First-principles data

We ran DFT (r2SCAN) on cobalt at the aluminum position (CoAl) (site 1 of 2) in D022 TiAl<sub>3</sub> (on 1 of 27 sublattice sites) and found that its substitution energy is 1.2 eV.
We ran DFT (r2SCAN) on a neutral nickel-site vacancy (VNi) in YNi<sub>2</sub>Ga (No. 194) (32-atom cell, chemical potentials of the pure elements) and found that its defect formation energy is 0.8 eV.
When ScPb2BiO6 (P21/c) is calculated with DFT (LDA), the hole mass (harmonic mean over directions) is 2.122 m_e.
When LaRhAsF (No. 129) is calculated with r2SCAN+SOC, the volume is 18 Å³ per atom.
We ran r2SCAN-L on N substituting for O (site 1 of 2) in Nb4O5 (P42/nmc) (10% N) and found that its density of states within about 0.4 eV of the Fermi level is 0.368 states/eV per atom.
We ran DFT (r2SCAN) on the (10-10) surface of BaV<sub>2</sub>CoO<sub>8</sub> (No. 147) (4.5 Å thick film) and found that its mean distance to the nearest neighbour is 1.805 Å, its distance between the film's outermost nuclei is 3.123 Å and its shortest distance between two atoms is 1.631 Å.
When Cu<sub>14</sub>ZnSn (No. 38) is calculated with BEEF-vdW, the density of states within about 0.4 eV of the Fermi level is 0.297 states/eV per atom.
When the (110) surface of MgSc<sub>3</sub>Fe<sub>2</sub> (No. 123) (11.0 Å thick film) is calculated with DFT (LDA), the largest spin moment on one atom is 1.984 μB.
When Mg<sub>3</sub>Ir<sub>2</sub>Ag (No. 123) is calculated with PET-OMat-S (machine-learned potential), the lowest optical phonon at the zone centre (negative if imaginary) is 84.08 cm⁻¹.
When the (001) surface of La8Al2Ge (C2/m) (20.1 Å film) is calculated with hybrid DFT (HSE06) (remark: doubtful: it includes the strain energy of another functional's geometry), the surface energy is 0.8 J/m².
When NiFe2Se4 (C2/m) is calculated with DFT (r2SCAN) (remark: doubtful), the lattice constant a is 12.61 Å, the lattice constant b is 3.567 Å, the lattice constant c is 6.221 Å, the density is 6.489 g/cm³, the mean distance to the nearest neighbour is 2.476 Å and the β of the conventional cell is 117.1 °. When it is measured, b = 3.54 Å (X-ray diffraction, on the paper's own axes).
We ran HISS on the (10-10) surface of Mn5Ir (P-62m) (15.1 Å film) and found that its work function is 4.5 eV.